Calculated properties

Compound & Space group & Case & Method & Remark & Result & measured \\
\hline
Nb₂TaVN₄ & P6̄m2 & P6̄m2 site ordering, fraction of unlike pairs = 18% & LAK & doubtful: it includes the strain energy of another functional's geometry & energy relative to the P3m1 order with 9% unlike pairs 0.460 meV/atom & - \\
ZnCuS₂ & P4̄m2 & biaxial ε∥ = -1%, (110) plane & PBE & - & lattice constant a 3.743 Å; lattice constant c 5.388 Å; density 4.249 g/cm³; mean distance to the nearest neighbour 2.293 Å; shortest distance from Cu to its first shell of neighbours 2.279 Å; longest distance from Cu to its first shell of neighbours 2.279 Å & - \\
matlockite (PbFCl) & P4/nmm & +1.5% biaxial strain in the (001) plane & RPBE & - & mean electron effective mass 0.47 electron masses & - \\
Pd₃Ir & P6̄m2 & - & LDA & - & density of states at the Fermi level 1.779 states/eV per atom & - \\
Ti₂BiScO₆ & R3 & - & PBEsol & - & density of states within about 0.2 eV of the Fermi level 0.533 states/eV per atom & - \\
Ta₂HfC₃ & P3̄m1 & -1.5% strain along [11̄00], no Poisson relaxation & PBE & - & density of states within about 0.2 eV of the Fermi level 0.269 states/eV per atom; energy relative to the unstrained cell 4.752 meV/atom; uniaxial stress, positive in tension -9.063 GPa & - \\
MgSiAs₂ & Pna2₁ & - & PET-OMAD-S (machine-learned potential) & without LO-TO splitting & highest zone-center phonon frequency 400 cm⁻¹ & - \\
GeSi₁₁ & P3m1 & - & SevenNet-l3i5 (machine-learned potential) & - & formation energy 0.0 eV per atom & - \\
trigonal Bi₂Mg₃ & - & - & PBEsol+D3(BJ) & - & volume 26 Å³ per atom & - \\
YS & Fm3̄m & constrained to the ScS lattice & optB88-vdW & - & calculated band gap 0.0 eV & - \\
TiTaBa₂O₆ & P4/mmm & - & MACE-MPA-0 (machine-learned potential) & - & lowest optical phonon at the zone centre (negative if imaginary) 96.76 cm⁻¹ & - \\
zinc-blende SiGe & F-43m & - & LDA & - & lattice constant a 5.496 Å; density 4.030 g/cm³; mean distance to the nearest neighbour 2.380 Å; shortest distance from Si to its first shell of neighbours 2.380 Å; longest distance from Si to its first shell of neighbours 2.380 Å & - \\
alpha-W & - & - & r2SCAN+rVV10 & - & density of states within about 0.2 eV of the Fermi level 0.391 states/eV per atom; mean Fermi velocity 8.549 10⁵ m/s & - \\
HfY₂SiO₇ & Cm & - & LDA & - & formation energy -3.7 eV per atom & - \\
LiCrTiO4 & Imma & - & rigid-ion Morse (force field) & - & volume 11 Å³ per atom & - \\
SnCs₄S₄ & P4̄3m & - & PBE & - & volume 40 Å³ per atom & - \\
SnPbRb₂IBr₅ & Pmmm & - & PBEsol & - & lattice constant a 5.794 Å; lattice constant b 6.054 Å; lattice constant c 11.58 Å; density 4.182 g/cm³; mean distance to the nearest neighbour 3.125 Å & - \\
CrI₃ & - & 2D sheet & PBE & - & largest spin moment on one atom 2.996 μB & - \\
VHfGeO₆ & P3m1 & at a pressure of 10 GPa & LDA & - & net magnetic moment 0.1 μB per atom & - \\
sulvanite TaCu₃S₄ & - & - & PBEsol & - & static dielectric constant 7 & - \\
3R-MoS2 & R3m & at 4 GPa & GFN1-xTB (tight binding) & doubtful: it relaxed to a cell whose proportions differ from the given one's by over 8% & volume 17 Å³ per atom & MoS2 (R3m) at ambient pressure: volume = 17.68 Å³/atom (diffraction) \\
ordered Sn₀.₇₅Ge₀.₂₅S₂ & - & 2D sheet, uniaxial ε = +3% along the shortest lattice translation & PW91 & - & mean electron effective mass 0.42 electron masses & - \\
δ-NbN & - & - & LAK & - & density of states within about 0.2 eV of the Fermi level 0.474 states/eV per atom; mean Fermi velocity 8.449 10⁵ m/s & - \\
Pt₂NI & P4̄m2 & - & MACE-MPA-0 (machine-learned potential) & - & shear modulus (Hill average) 17.78 GPa; Young's modulus (Hill average) 49.23 GPa; elastic constant C11 102.3 GPa; elastic constant C12 30.73 GPa; elastic constant C13 68.84 GPa; elastic constant C33 138.6 GPa & - \\
zinc-blende ZnS & - & at a pressure of 6 GPa & PBEsol & - & mean electronic relative permittivity 6.057; long-wavelength refractive index (mean over directions) 2.461; birefringence (extraordinary less ordinary index) 0.000 & ZnS (cubic, F-43m) at ambient pressure: refractive index = 2.4 (at 632 nm, 298 K); ZnS (sphalerite, F-43m) at ambient pressure: electronic permittivity = 5.2; ZnS (wurtzite, P63mc) at ambient pressure: size of the birefringence = 0.004 (single crystal, at 1400 nm) \\
TiWTe₄ & - & 2D sheet & r2SCAN+rVV10 & - & density of states within about 0.2 eV of the Fermi level 0.725 states/eV per atom & - \\
Ni₉PdFeMn & Amm2 & - & PET-OMat-S (machine-learned potential) & - & volume 11 Å³ per atom & - \\
Sn₂AuCu₂Ag & I4mm & - & PET-OMat-S (machine-learned potential) & - & formation energy 0.0 eV per atom & - \\
AgLi₃ & Fm3̄m & - & PBEsol & - & volume 16 Å³ per atom & - \\
PbBa₂GeO₆ & P4/mmm & - & r²SCAN & - & volume 14 Å³ per atom & - \\
W2TiVO8 & Cmm2 & - & r²SCAN & - & density of states within about 0.4 eV of the Fermi level 0.354 states/eV per atom & - \\
ordered GaP₀.₅As₀.₅ & P3m1 & - & MS2 & - & volume 22 Å³ per atom & - \\